Computed values

Q: What does GGA-PBE give for the (10-10) facet of rhombohedral NbMn (No. 166) (film 4.3 angstroms in thickness) (remark: doubtful)?
A: The surface energy is 2.12 J m⁻².

Q: What does GGA-PBE give for monoclinic ScAlO3 (No. 12)?
A: The volume per atom is 10.6 Å^3/atom.
In the lab, ScAlO3 (Pnma) shows a volume of 9.30 Å³/atom (diffraction).

Task: estimate the TPSS result for a neutral H interstitial in WIrO4 (Cmmm) (24-atom cell).
Answer: density of electronic states g(E) within roughly 0.4 eV on either side of the Fermi level 0.264 states/eV per atom

Task: estimate the PET-MAD-S 1.6 (machine-learned potential) result for tetragonal W2S5O (No. 139) (remark: doubtful: the cell and its end members may not have kept one structure).
Answer: excess enthalpy over a mechanical mixture of Pm-3m WO3 and Pm-3m WS3 66.37 meV atom⁻¹

Q: What does GGA-PBEsol give for ScNbAlGaSb2 (Cm)?
A: The volume per atom is 19.3 Å^3/atom.

Q: What does r2SCAN+D3(BJ) give for Se incorporated on the Cl sublattice in orthorhombic VOCl (No. 59) (biaxial ε∥ = +1.5% on (001), 12.5% Se)?
A: The M_tot per cell is 15 μ_B and the maximum atom-resolved spin moment is 1.584 μ_B.

Task: estimate the DFT-LDA result for cubic ordered Ba0.5Sr0.5Cd (No. 225).
Answer: density of electronic states g(E) within roughly 0.4 eV on either side of the Fermi level 0.727 states/eV per atom, highest Γ-point phonon frequency of the simulation cell 103.3 cm^-1 and excess enthalpy over a mechanical mixture of Pm-3m SrCd and Pm-3m BaCd 3.519 meV atom⁻¹

Q: What does SevenNet-0 (machine-learned potential) give for monoclinic In5AlSb6 (No. 6)?
A: The volume per atom is 35.4 Å^3/atom.